DFT results

PrMgAu2 in P63/mmc / DFT (r2SCAN) / ΔEf -0.79 eV/atom
PaCoRuSi2 in I-4m2 / DFT (r2SCAN) / ΔEf -0.77 eV/atom
potassium gallium aluminum telluride (K2GaAlTe4) in P42/mcm / r2SCAN+rVV10 / ΔEf -0.90 eV/atom
Mg2PdZn intermetallic in Fm-3m / DFT (r2SCAN) / ΔEf -0.42 eV/atom
InCl (indium monochloride) in P63mc / DFT (r2SCAN) / ΔEf -0.86 eV/atom; vs observed: InCl (P213): formation enthalpy = -186 kJ/mol (298 K)
Th2O2Te3 in P4mm / DFT (PBEsol) / ΔEf -2.06 eV/atom
RbKGe2Cl6 in P21/m / r2SCAN+rVV10 / ΔEf -1.55 eV/atom
SrLaON in I41md / r2SCAN+rVV10 / ΔEf -2.27 eV/atom
yttrium technetium ruthenium silicide (Y2TcRuSi2) in Pmn21 / DFT (r2SCAN) / ΔEf -0.73 eV/atom
LiAlAs2O7 in C2 / hybrid DFT (HSE06) / ΔEf -1.87 eV/atom
NaBaP in P4/nmm / r2SCAN+rVV10 / ΔEf -0.97 eV/atom
lithium palladium indium germanide (LiPd4InGe) in P4/mmm / DFT (r2SCAN) / ΔEf -0.56 eV/atom
yttrium tantalum nitride (Y2TaN3) in C2/m / DFT (r2SCAN) / ΔEf -1.67 eV/atom
CaZnPb intermetallic in P63mc / DFT (r2SCAN) / ΔEf -0.49 eV/atom
zirconium molybdenum silicide (ZrMoSi) in P-62m / DFT (r2SCAN) / ΔEf -0.67 eV/atom
Pt2Al3 intermetallic in P-3m1 / DFT (r2SCAN) / ΔEf -1.09 eV/atom; vs observed: formation enthalpy = -475 kJ/mol (quoted from the de Boer and Pretorius compilations)
Al2Te3 (dialuminum tritelluride) in Imm2 / DFT (r2SCAN) / ΔEf -0.55 eV/atom; vs observed: Al2Te3 (phase not stated): formation enthalpy = -78 kcal/mol (298 K, combustion microbomb calorimetry)
barium mercury arsenide (Ba2HgAs2) in Ibam / r2SCAN+rVV10 / ΔEf -1.04 eV/atom
tetragonal copper manganese arsenide / DFT (PBE) / ΔEf -0.05 eV/atom
cesium niobium sulfide (CsNbS3) in Cmc21 / r2SCAN+rVV10 / ΔEf -1.33 eV/atom
GePoO4 in I41/a / DFT (r2SCAN) / ΔEf -1.45 eV/atom
strontium yttrium arsenide (SrY4As4) in I4/mmm / r2SCAN+rVV10 / ΔEf -1.59 eV/atom
LiCuSb2S4 in Pmn21 / r2SCAN+rVV10 / ΔEf -0.56 eV/atom
rubidium lithium lead telluride (RbLiPb2Te3) in R3m / DFT (r2SCAN) / ΔEf -0.81 eV/atom